GGA-PBEsol gives MnAs (manganese arsenide) (space group P6_3/mmc, no. 194) (initially P63/mmc) a mean atomic volume of 14.9 Å3/atom. Measurements on MnAs (Pnma) find a volume of 16.73 Å³/atom (diffraction).